[r²SCAN] SiZrTi2O8 in P422: density = 4.955 g/cm³, mean distance to the nearest neighbour = 1.917 Å, lattice constant a = 4.901 Å, lattice constant c = 4.786 Å, mean distance from the Si site to its 8 nearest neighbours = 2.027 Å
[WC] MgAu2Ga in Fm-3m: volume = 17 Å³/atom [experimental value: MgAu2Ga (P63/mmc): volume = 17.91 Å³/atom (297 K, diffraction)]
[PBEsol] ordered In0.5Ga0.25Al0.25N in Imm2, +2% (001) biaxial strain, out-of-plane dimension fixed: energy relative to the unstrained cell = 9.487 meV/atom, mean in-plane stress, positive in tension = 5.705 GPa
[MACE-MPA-0 (machine-learned potential)] Nb5Ir4Pd in P4/mmm: lowest optical phonon at the zone centre (negative if imaginary) = 42.05 cm⁻¹
[r2SCAN+rVV10] C10ZnMn2O10 in P-1: lowest optical phonon at the zone centre (negative if imaginary) = 54.01 cm⁻¹
[PET-OMat-S (machine-learned potential)] V2Si5C7 in R3m: bulk modulus = 199 GPa
[PBEsol] MnPtCoSn in F-43m, at a pressure of 4 GPa: volume = 14 Å³/atom
[HSE06] Cs2K2Zn4Sb3P in Cm, +2.4% uniaxial strain along [001]: volume = 33 Å³/atom
[OFR2] InCuSb in F-43m: density of states within about 0.2 eV of the Fermi level = 0.422 states/eV per atom
[PBEsol] SnSi6C3Ge4 in R3m: formation energy = 0.3 eV/atom
[WC] AlN in Fm-3m, uniaxially strained by -2% along [110]: computed band gap = 4.7 eV [experimental value: unstrained AlN (adamantine, P63mc): band gap = 6.2 eV (300 K)]
[AFQMC] InAl2As2Sb in Cm: cohesive energy = 3.510 eV/atom
[v2-sregTM] RhCo2Ir9 in P4/mmm: computed band gap = 0.0 eV
[PBEsol] AlB2-type CrB2 in P6/mmm, +1.5% biaxial strain in the (0001) plane (remark: without LO-TO splitting): highest zone-center phonon = 899 cm-1
[RPA@PBEsol] MnNiAl2 in P4/mmm (remark: doubtful: it includes the strain energy of another functional's geometry): formation energy = -0.4 eV/atom
[PBEsol] Si2GeC3 in Cm, -0.8% (100) biaxial strain: hole mass (harmonic mean over directions) = 0.612 m_e, energy relative to the unstrained cell = 2.902 meV/atom, mean in-plane stress, positive in tension = -4.633 GPa